| Formula | Space group | System | expt. | Theory | Remark | Result |
|---|---|---|---|---|---|---|
| rutile HfO2 | P42/mnm | - | - | mBJ | - | mean electron effective mass 0.88 m_e |
| WMoS2Te2 | P-6m2 | -4.5% uniaxial strain along [1-100] | - | rVV10 | - | energy relative to the unstrained cell 23.64 meV/atom; uniaxial stress, positive in tension -7.527 GPa |
| PbGe | F4̄3m, no. 216 | +0.8% uniaxial strain along [111] | - | DFT (PBEsol) | - | lattice constant a 6.319 Å; density 7.368 g/cm³; mean distance to the nearest neighbour 2.734 Å; shortest distance from Ge to its first shell of neighbours 2.734 Å; longest distance from Ge to its first shell of neighbours 2.742 Å; mean transverse strain -0.170 % |
| Pt₃PdGe₂Si₂ | Pm, no. 6 | +0.8% uniaxial strain along [100] | - | DFT (PBEsol) | - | volume 15.5 Å³/atom |
| Cd₂SnGeO₆ | R3, no. 146 | - | - | mBJ | - | mean electron effective mass 0.27 m_e |
| Nb₃HfO₈ | Cmmm, no. 65 | - | - | DFT (r2SCAN) | - | density of states within about 0.4 eV of the Fermi level 0.463 states/eV per atom |
| In3GaTe2Se2 | P3m1 | - | - | PET-OMAD-S+D3(BJ) (machine-learned potential) | without LO-TO splitting | highest zone-center phonon frequency 253 cm-1 |
| Li6CoSb2 | P-62m | - | - | DFT (LDA) | - | net magnetic moment 0.11 μB/atom |
| TiFePt₃Ni₃ | P4̄m2, no. 115 | - | - | EAM (force field) | - | lowest optical phonon at the zone centre (negative if imaginary) 90.61 cm⁻¹ |
| Mg₃Zn₅O₈ | P3m1, no. 156 | P3m1 order with 25% unlike pairs | - | MACE-MPA-0 (machine-learned potential) | - | formation energy -2.02 eV/atom |
| Hf₂ZrNbN₄ | Cmmm, no. 65 | - | - | DFT (PBE) | doubtful: it includes the strain energy of another functional's geometry | formation energy -1.56 eV/atom |
| CaMnF₄ | I4/mcm, no. 140 | - | - | DFT (PBEsol) | - | largest spin moment on one atom 4.138 μB |
| Li₂NbTaO₆ | R3, no. 146 | - | - | DFT (PBE) | - | volume 11.5 Å³/atom |
| Mg₂ZrTiS₆ | R3, no. 146 | -1% uniaxial strain along [11-20] | - | DFT (PBE) | - | energy relative to the unstrained cell 0.564 meV/atom; uniaxial stress, positive in tension -0.883 GPa |
| LiBiI₄ | C2/m, no. 12 | - | - | r²SCAN+D3(BJ) | doubtful | hole mass (harmonic mean over directions) 2.000 m_e |
| kagome LuMn₆Sn₆ | P6/mmm, no. 191 | spins ferromagnetic | LuMn6Sn6 (P6/mmm): ordered moment = 2.15 μB (for Mn, 2 K, neutron diffraction) | DFT (r2SCAN) | - | density of states within about 0.4 eV of the Fermi level 0.678 states/eV per atom; spin polarisation near the Fermi level -35.19 %; largest spin moment on one atom 3.210 μB |